DFT results

Compound  Symmetry  System  experiment  Functional  Result
Co2RuPd2  I4/mmm  -  -  r2SCAN  cell volume per atom 13.2 Å³/atom
TaV2B4S  P-6m2  -  -  r2SCAN  volumetric mass density 7.76 g cm⁻³; energy relative to competing phases 110 meV/atom; crystal binding energy relative to isolated atoms 6.44 eV/atom; density of states at the Fermi level 0.48 per eV per atom
YMnAl  Imma  -  -  r2SCAN+rVV10  formation energy from the elements -0.38 eV/atom
vacancy-ordered double perovskite Cs2TeI6  -  -  -  r2SCAN+rVV10  net spin moment 0.00 μ_B/atom
Mn2Co2Ga3  I4/mmm  -  -  r2SCAN  maximum on-site magnetic moment 3.55 μ_B; spontaneous magnetization 0.00 T; Fermi-level spin polarization magnitude 0.0 %; energy gain of the FM state over the most stable alternative spin configuration -6 meV per magnetic atom
Cr3Ru5As4  Pm  -  -  PBE  cell volume per atom 14.6 Å³/atom
CsVOF3  P4212  -  CsVOF3 (Pbam): volume = 17.16 Å³/atom (150 K, diffraction)  r2SCAN+rVV10  cell volume per atom 15.8 Å³/atom
matlockite-type EuOCl  -  -  -  PBE  shear modulus of elasticity 28 GPa; Young's modulus E 72 GPa
K2SrOsO6  P21/c  -  -  PBE  calculated Eg^dir 1.08 eV
RuVF8  P-1  -  -  r2SCAN+U  cell volume per atom 12.8 Å³/atom
Li6LaGe2  R-3m  no spin  -  r2SCAN+rVV10  volumetric mass density 2.84 g cm⁻³; crystal binding energy relative to isolated atoms 2.83 eV/atom; density of states at the Fermi level 0.422 per eV per atom
ReTcO4  P2/c  -  -  r2SCAN  volumetric mass density 9.33 g cm⁻³; crystal binding energy relative to isolated atoms 5.86 eV/atom; density of states at the Fermi level 0.086 per eV per atom
TlMgVO4  P1  -  -  r2SCAN  cell volume per atom 17.1 Å³/atom
HfZr2O5Te  Pmmn  -  -  r2SCAN  net spin moment 0.00 μ_B/atom
Zr6HgCd  P4/mmm  -  -  r2SCAN+rVV10  volumetric mass density 8.03 g cm⁻³; crystal binding energy relative to isolated atoms 4.87 eV/atom; density of states at the Fermi level 0.946 per eV per atom
Li3Mn2ReO6  C2/m  -  -  r2SCAN+U  cell volume per atom 9.8 Å³/atom